Calculated properties

Formula & Symmetry & System & observed & Functional & Remark & Result \\
\hline
Pb2ZrTiO6 & P4mm & +1.6% uniaxial strain along [100] & - & GGA-PBEsol & - & lattice parameter c 4.224 Å; mass density 7.933 g/cc; mean nearest-neighbour (NN) spacing 2.044 Å; minimum first-shell distance around Ti 1.759 Å; largest Ti–ligand distance in the first coordination shell 1.973 Å; mean transverse normal strain -0.572 % \\
NbO6SnSr2 & P4/mmm, No. 123 & 9 GPa & - & r2SCAN meta-GGA & doubtful & lattice parameter c 8.028 Å \\
CuAgInSn & P3m1 & +1% biaxial strain in the (10-10) plane & - & GGA-PBEsol & - & lattice parameter c 5.307 Å; mass density 8.034 g/cc; mean nearest-neighbour (NN) spacing 2.610 Å; minimum first-shell distance around Cu 2.578 Å; strain perpendicular to the (10-10) plane -1.088 % \\
ordered Ge0.6Si0.4 & R3m, No. 160 & ε_biax = +3% in the (100) plane & - & GGA-PBEsol & - & lattice parameter c 49.76 Å; mass density 4.005 g/cc; mean nearest-neighbour (NN) spacing 2.425 Å; minimum first-shell distance around Si 2.395 Å; largest Si–ligand distance in the first coordination shell 2.468 Å; strain perpendicular to the (100) plane -1.466 % \\
CuAlAsBr & I212121 & +1.6% biaxial strain in the (001) plane & - & GGA-PBE & doubtful & lattice parameter c 11.27 Å; strain perpendicular to the (001) plane -1.527 % \\
RhCo & R-3m & -3% biaxial strain in the (11-20) plane & - & GGA-PBEsol & - & lattice parameter c 24.15 Å; mass density 11.50 g/cc; mean nearest-neighbour (NN) spacing 2.416 Å; minimum first-shell distance around Co 2.341 Å; largest Co–ligand distance in the first coordination shell 2.658 Å; strain perpendicular to the (11-20) plane 2.233 % \\
F4NaSc & R-3m, No. 166 & - & - & GGA-PBE & doubtful & lattice parameter c 18.48 Å \\
As2CuNiSr & I-4m2, No. 119 & uniaxial strain ε = +3% along [100] & - & GGA-PBEsol & - & lattice parameter c 10.11 Å; mass density 6.726 g/cc; mean nearest-neighbour (NN) spacing 2.563 Å; minimum first-shell distance around As 2.388 Å; largest As–ligand distance in the first coordination shell 2.434 Å; mean transverse normal strain -0.921 % \\
CdO & P4/nmm, No. 129 & - & - & rVV10 & doubtful & lattice parameter c 3.249 Å \\
D022-TiGa3 & I4/mmm & -0.8% biaxial strain in the (100) plane & unstrained TiGa3 (I4/mmm): a = 3.789, c = 8.734 Å (diffraction) & GGA-PBEsol & - & lattice parameter c 8.602 Å; mass density 7.099 g/cc; mean nearest-neighbour (NN) spacing 2.644 Å; minimum first-shell distance around Ga 2.644 Å; largest Ga–ligand distance in the first coordination shell 2.858 Å \\
Fe & I4/mmm & -3% biaxial strain in the (100) plane & unstrained Fe (cubic): density = 7.87 g/cm³ & GGA-PBE & - & lattice parameter c 3.570 Å; mass density 9.076 g/cc; mean nearest-neighbour (NN) spacing 2.346 Å; minimum first-shell distance around Fe 2.346 Å; largest Fe–ligand distance in the first coordination shell 2.460 Å; strain perpendicular to the (100) plane 0.867 % \\
Cu2PbSnTe4 & I-4, No. 82 & ε_biax = +1.6% in the (100) plane & - & GGA-PBEsol & - & lattice parameter c 12.74 Å; mass density 6.250 g/cc; mean nearest-neighbour (NN) spacing 2.658 Å; minimum first-shell distance around Sn 2.868 Å; largest Sn–ligand distance in the first coordination shell 2.884 Å; strain perpendicular to the (100) plane -2.680 % \\